Rb2HgO2 [P42/mcm] / r2SCAN+rVV10 / volume per atom: 28.7 Å³ per atom [expt.: Rb2HgO2 (I4/mmm): volume 24.39 Å³/atom (diffraction)]
TaTcTe4 [Pc] / r2SCAN+rVV10 / volume per atom: 26.2 Å³ per atom
ScMgNi4 [F-43m], element: H / r2SCAN / average binding energy of inserted H: 0.09 eV
Yb4Bi3 [I-43d] / r2SCAN+rVV10 / heat of formation: -1.07 eV per atom
O3-NaVO2 / r2SCAN+U+rVV10 / volume per atom: 10.3 Å³ per atom
Mn3WO6 [R-3] / r2SCAN+U / volume per atom: 12.0 Å³ per atom [expt.: volume 11.96 Å³/atom (diffraction)]
VCrB [Cmcm] / r2SCAN / net magnetization: 0.00 μB per atom
Li4CrN3 [Cmce] / r2SCAN / volume per atom: 9.4 Å³ per atom
Li2Ge2O5 [Ccc2] / r2SCAN+rVV10 / heat of formation: -2.03 eV per atom
cubic Ba2BiTaO6 [Fm-3m] / HSE06 / calculated VBM–CBM gap: 3.71 eV [expt.: Ba2BiTaO6 (R-3): band gap 3.2 eV (film, 40 nm, optical absorption)]
VFeCo2 [P4/mmm] / r2SCAN / maximum local magnetic moment: 3.09 μ_B / saturation magnetic polarisation Js: 1.70 T / Fermi-level spin polarization magnitude: 65 % / energy by which FM order is favored over the best competing order: 42 meV per magnetic atom
TlSe-type InGaSe2 [I4/mcm] / r2SCAN / volume per atom: 26.1 Å³ per atom
LaCoB [P4/nmm] / r2SCAN+rVV10 / occupied Co d-band center: -2.29 eV
BaSmMn2O5 [P4/mmm] / r2SCAN (remark: 4f levels left out) / calculated VBM–CBM gap: 0.00 eV
B2 NiAl [Pm-3m], compare: mixture / RPBE / V_RPBE: 12.40 Å³ per atom / formation energy computed using the RPBE functional: -0.637 eV per atom [expt.: volume 11.96 Å³/atom (diffraction), formation enthalpy -118 kJ/mol (β′, 298 K)]
Na2BeB2O5 [C2/c] / r2SCAN+rVV10 / theoretical density: 2.59 g cm⁻³ / E_compound − E_competing phases: -11 meV per atom / E_coh: 5.89 eV per atom
Ca2Pt9Be4B2 [P6/mmm] / PBE / theoretical density: 11.93 g cm⁻³ / E_compound − E_competing phases: 77 meV per atom / E_coh: 5.44 eV per atom / total DOS at the Fermi energy: 0.27 per eV per atom
CrSeS [C2/m] / r2SCAN / heat of formation: -0.78 eV per atom
MnPd3Te4 [P-3m1] / r2SCAN / maximum local magnetic moment: 4.21 μ_B / saturation magnetic polarisation Js: 0.27 T / Fermi-level spin polarization magnitude: 14 % / energy by which FM order is favored over the best competing order: 12 meV per magnetic atom
K2S2O7 [P1] / r2SCAN / volume per atom: 16.2 Å³ per atom [expt.: K2S2O7 (C2/c): volume 14.95 Å³/atom (diffraction)]
NiCrO4 [Cmcm] / r2SCAN / theoretical density: 4.27 g cm⁻³ / E_coh: 4.90 eV per atom
La2IrAu [P21/m] / r2SCAN / volume per atom: 26.1 Å³ per atom
NaNbSe2 [P-6m2] / r2SCAN / theoretical density: 5.52 g cm⁻³ / E_compound − E_competing phases: 30 meV per atom / E_coh: 4.31 eV per atom
LuMg3 [P63/mmc] / r2SCAN / theoretical density: 4.28 g cm⁻³ / E_compound − E_competing phases: 14 meV per atom / E_coh: 2.39 eV per atom / total DOS at the Fermi energy: 0.78 per eV per atom